## ScTi2N3 (Immm), (103) surface
r2SCAN results
work function: 2.47 eV

## BaAu₂SnS₄(011) surface (C222₁, No. 20)
r2SCAN+rVV10 results
ionization potential: 5.80 eV

## SnSi₂Te₆ (C2/c, No. 15), temperature: 600, bands: hse06, carriers: holes, doping: 19
AMSET without the carriers' screening of phonons (r2SCAN's bands fitted to HSE06's, without spin-orbit coupling) results
μh (AMSET, 600 K): 14 cm²/(V s)
hole mobility μh at 600 K along the second-highest-mobility axis (AMSET): 13 cm²/(V s)
fraction of hole scattering due to polar phonons in the pure crystal at 600 K: 91 %
inverse hole lifetime due to polar phonons in the impurity-free crystal at 600 K: 117.4 per ps
μp from AMSET at 600 K and 10¹⁹ holes/cm³: 11 cm²/(V s)
electrical conductivity σ computed with AMSET for 10¹⁹ cm⁻³ hole doping at 600 K: 18 S/cm

## copper thiogallate (CuGaS₂) (I4̄2d, No. 122), temperature: 300
Boltzmann equation in PET-MAD, on a structure that the potential relaxed and DFT didn't results
isotropic average of the lattice thermal conductivity κl at 300 K from MLP-based BTE calculations: 7.61 W m-1 K-1
lattice thermal conductivity along the most conductive direction at 300 K from the Boltzmann transport equation with a machine-learned potential: 7.68 W m-1 K-1
lowest directional lattice thermal conductivity at 300 K from the Boltzmann transport equation with a machine-learning interatomic potential: 7.58 W m-1 K-1
max-to-min anisotropy ratio of the phonon thermal conductivity at 300 K from BTE calculations with a machine-learned force field: 1.01
MLIP-BTE average κ_lat at 300 K with no isotope scattering: 7.65 W m-1 K-1
mode-averaged relative phonon linewidth ⟨Γ/ω⟩ (MLFF + BTE, 300 K): 3.17 %
lab value: thermal conductivity 9.3 W/(m K) (295 K)